* AmAl2S4 (No. 66): HSE06 hybrid DFT calculated band gap 2.3 eV
* C19H17BrO2 (No. 4): r2SCAN+rVV10 per-atom electron population of the occupied Br(4p) states 5.0, occupied Br 4p band center relative to the valence band maximum -2.06 eV
* Al8NiLi2 (No. 123): r2SCAN meta-GGA Ni 3d projected DOS at the Fermi level (states/eV per Ni atom) 0.18, Al 3p projected DOS at the Fermi level (states/eV per Al atom) 0.26
* FeMn3Se6 (No. 146): r2SCAN meta-GGA nearest-neighbour Fe–Se distance 2.53 Å, nearest-neighbour Mn–Se distance 2.54 Å
* PuB2O6 (No. 5): r2SCAN+rVV10 shifted to the HSE06 gap long-wavelength refractive index 1.79, ε_inf 3.20, real part of the complex refractive index at 589 nm 1.82, long-wavelength birefringence 0.168, birefringence Δn at 589 nm 0.167, Abbe number 30
* YLa4N5 (No. 79): r2SCAN meta-GGA volume per atom 18 Å3/atom
* MoBi2O6 (No. 121): r2SCAN + SOC spin-orbit-induced spin splitting in the valence band 3 meV, spin splitting ΔCB 320 meV
* SnAg3Y3Se8 (No. 166): r2SCAN+rVV10 volume per atom 25 Å3/atom
* InPdCoZr (No. 216): r2SCAN meta-GGA imaginary dielectric function ε2 (interband only) at 3 eV 12, imaginary dielectric function ε2 (interband only) at 5 eV 11
* FePt6Au (P4/mmm): r2SCAN meta-GGA imaginary dielectric function ε2 (interband only) at 0.5 eV 88, imaginary dielectric function ε2 (interband only) at 0.75 eV 72, imaginary dielectric function ε2 (interband only) at 1 eV 65, imaginary dielectric function ε2 (interband only) at 1.25 eV 53, imaginary dielectric function ε2 (interband only) at 1.5 eV 41, imaginary dielectric function ε2 (interband only) at 2 eV 26
* Rh4FeGe2 (No. 166): r2SCAN meta-GGA electric field gradient Vzz at Fe 0.03 ×10²¹ V/m², electric field gradient Vzz at Ge 0.96 ×10²¹ V/m², asymmetry parameter η of the Ge EFG tensor 0.00, magnitude of e²qQ/h at the Ge site 4.54 MHz, highest zero-field quadrupole resonance frequency of the Ge nuclei 0.757 MHz
* AlPt2MgSr (No. 119): r2SCAN meta-GGA N(EF) 0.39 per eV per atom
* IrSr3O6 (No. 148): r2SCAN meta-GGA stiffness coefficient c15 5.0 GPa
* Y5Si3C (No. 193): r2SCAN meta-GGA N(EF) 0.70 per eV per atom
* In3Te (No. 59): r2SCAN+rVV10 N(EF) 0.36 per eV per atom
* CrN (I4/m): r2SCAN meta-GGA avg. Bader vol. (Cr) 9.5 Å³, avg. Bader vol. (N) 14.2 Å³
* Sn6Nb6Ca (No. 191): r2SCAN meta-GGA calculated band gap 0.0 eV
* BaRh2P2 (I4/mmm): r2SCAN meta-GGA imaginary dielectric function ε2 (interband only) at 3 eV 9.6, imaginary dielectric function ε2 (interband only) at 5 eV 6.6
* bismuth scandate (No. 14): r2SCAN meta-GGA stiffness coefficient c11 104 GPa, stiffness coefficient c12 48.3 GPa, stiffness coefficient c13 66.0 GPa, stiffness coefficient c22 160 GPa, stiffness coefficient c23 49.3 GPa, stiffness coefficient c33 168 GPa
* HgTlCsBr4 (No. 11): r2SCAN+rVV10 shifted to the HSE06 gap long-wavelength refractive index 1.98, ε_inf 3.91, real part of the complex refractive index at 589 nm 2.05, long-wavelength birefringence 0.093, birefringence Δn at 589 nm 0.104, Abbe number 17
* Ni2Te (No. 164): r2SCAN+rVV10 Re(ε) at 633 nm -0.46, imaginary relative permittivity (2nk) at 633 nm 16
* Y2HfS5 (Cmcm): r2SCAN+rVV10 volume per atom 27 Å3/atom; vs measured: Y2HfS5 (Pnma): volume = 19.96 Å³/atom (diffraction)
* Hf2Ag3 (P4/nmm): r2SCAN meta-GGA bulk modulus B 130 GPa
* AcCe2Cs3Se6 (No. 12): r2SCAN+rVV10 energy above the ground-state hull 3 meV per atom, E_coh per atom 4.64 eV/atom, crystallographic density Dx 5.30 g/cm³, ΔEf with SOC -2.045 eV/atom
* PuTe2 (P4/nmm): r2SCAN+rVV10 CIELAB lightness L* 64, CIELAB a* 10, CIELAB yellow-blue coordinate b* 4, chroma in the CIE L*a*b* colour space 10
* Pd6NiCr2 (No. 69): r2SCAN meta-GGA per-atom electron population of the occupied Cr(3d) states 4.8, occupied Cr 3d band center relative to the Fermi level -1.98 eV, per-atom electron population of the occupied Ni(3d) states 8.7, occupied Ni 3d band center relative to the Fermi level -1.83 eV, per-atom electron population of the occupied Pd(4d) states 9.3, occupied Pd 4d band center relative to the Fermi level -3.00 eV
* lithium tartrate (No. 14): HSE06 hybrid DFT calculated band gap 5.7 eV
* Mg2CoRuGe2 (Ibam): r2SCAN meta-GGA net magnetic moment μ 0.0 Bohr magnetons per atom
* Bi2Zr3Sb (No. 63): r2SCAN+rVV10 N(EF) 0.56 per eV per atom
* Ni4Sr3P4 (No. 71): r2SCAN meta-GGA stiffness coefficient c11 198 GPa, stiffness coefficient c12 52.0 GPa, stiffness coefficient c13 75.9 GPa, stiffness coefficient c22 141 GPa, stiffness coefficient c23 59.9 GPa, stiffness coefficient c33 150 GPa
* Li2GeBr4 (No. 43): r2SCAN+rVV10 electric field gradient Vzz at Li 0.037 ×10²¹ V/m², asymmetry parameter η of the Li EFG tensor 0.16, magnitude of e²qQ/h at the Li site 0.035 MHz, highest zero-field quadrupole resonance frequency of the Li nuclei 0.018 MHz, electric field gradient Vzz at Ge 0.53 ×10²¹ V/m², asymmetry parameter η of the Ge EFG tensor 0.72
* CdCsAsBr6 (No. 149): r2SCAN+rVV10 formation energy -1.0 eV/atom